Computed values

Compound; Space group; Method; Result; observed
Ba2Lu2Be2O7; R-3m, #166; PBE; "density 4.70 g/cm³; energy above competing phases 162 meV/atom; cohesive energy 6.02 eV/atom"; -
Ca2BeSi2; Cmcm, #63; r2SCAN; "shear modulus 49 GPa; Young's modulus 116 GPa"; -
Zr2FeCoSb2; P-4m2, #115; PBE; theoretical band gap 0.0 eV; -
CsSrI3; Cmcm; vdW-DF3-opt2; volume 46 Å³/atom; -
TlCu3Br4; I-42m; r2SCAN+rVV10; magnetic moment 0.0 μB/atom; -
aluminum oxyhydroxide; Cm, #8; PBE0; magnetic moment 0.0 μB/atom; -
CsLaTa2O7; P4/mmm; r2SCAN; bulk modulus 86 GPa; -
Nb6IrSi; C2, #5; r2SCAN; volume 17 Å³/atom; -
CaSiH6; R-3, #148; PBE; formation energy -0.2 eV/atom; -
Eu2NiBeSi2; P-6m2, #187; r2SCAN; bulk modulus 73 GPa; -
mercury selenide; R-3, #148; mBJ; theoretical excess of the least direct gap over the band gap in mBJ 0.02 eV; -
CaIr4Zn2Ge2; I4/mmm, #139; r2SCAN, from the elastic constants; "longitudinal sound speed of a polycrystal 4.65 km/s; shear sound speed of a polycrystal 2.53 km/s; Debye temperature from the elastic constants 334 K"; -
CsRbO; Imma, #74; r2SCAN; magnetic moment 0.0 μB/atom; -
ThMoO4(TeO3); P3m1, #156; HSE06; theoretical band gap 5.2 eV; -
silica; I-4m2, #119; PBE; magnetic moment 0.0 μB/atom; -
potassium hydroxide; Cmc2_1, #36; r2SCAN+rVV10; "density 2.35 g/cm³; energy above competing phases -185 meV/atom; cohesive energy 3.52 eV/atom"; KOH (P21/m): density 2.1 g/cm³ (specific gravity), cohesive energy 980.82 kJ/mol (enthalpy of atomisation at 298 K)
Sr2TiVO6; P4/mmm, #123; r2SCAN+U; magnetic moment 0.0 μB/atom; -
Ruddlesden-Popper barium orthostannate; -; HSEsol; magnetic moment 0.0 μB/atom; -
Ca2FeSeCl4; P-1, #2; r2SCAN+U+rVV10; volume 27 Å³/atom; -
Tl3Ni2MnCl9; Cmmm, #65; r2SCAN+U+rVV10; volume 23 Å³/atom; -
KCoMo2O8; P-3m1; r2SCAN; formation energy -2.0 eV/atom; -
CaCdSi; P-62m, #189; r2SCAN+rVV10; formation energy -0.4 eV/atom; -
URh2Ge2; P4/nmm, #129; r2SCAN; "density 11.00 g/cm³; energy above competing phases -26 meV/atom; cohesive energy 5.54 eV/atom; states at Fermi level 0.72 per eV per atom"; -
SrOsOF4; C2/c, #15; r2SCAN; formation energy -2.7 eV/atom; -
ZnMn6O7; R-3m, #166; r2SCAN+U; theoretical least direct gap 1.75 eV; -
Mg2Pt; I4/mcm, #140; PBE; theoretical band gap 0.0 eV; -
stannite-type copper zinc germanium selenide; -; HSE06; formation energy -0.5 eV/atom; -
Li2BiO2I; Amm2, #38; r2SCAN+rVV10; "density 5.95 g/cm³; energy above competing phases 50 meV/atom; cohesive energy 3.68 eV/atom"; -
SrCaPb; Pnma, #62; r2SCAN; volume 36 Å³/atom; volume 35.84 Å³/atom (diffraction)
Na2YScO4; I-4m2, #119; HSE06; theoretical band gap 5.6 eV; -
Re5Os2B4; R-3m, #166; r2SCAN; "shear modulus 207 GPa; Young's modulus 525 GPa"; -
KNaPdH2; P4/nmm, #129; HSE06; volume 18 Å³/atom; -